Computed values

According to r2SCAN+rVV10, elpasolite Cs₂NaScBr₆ (Fm-3m, No. 225) has a calculated density of 4.08 g/cm^3, an energy above the convex hull of competing phases of -12 meV atom⁻¹ and an E_coh of 3.61 eV/atom.
According to r2SCAN meta-GGA, syngenite K₂Ca(SO₄)₂·H₂O has a cell volume per atom of 13.1 Å3/atom. Experiment gives it a volume of 13.24 Å³/atom (diffraction).
At the r2SCAN+rVV10, averaged at 300 K level, Ca₃SbI₃ (Pm-3m, No. 221) shows a ⟨m_h*⟩ of 0.48 m_e.
According to HSE06 hybrid DFT, RhBO3 (R-3c) has a calculated band gap of 3.14 eV.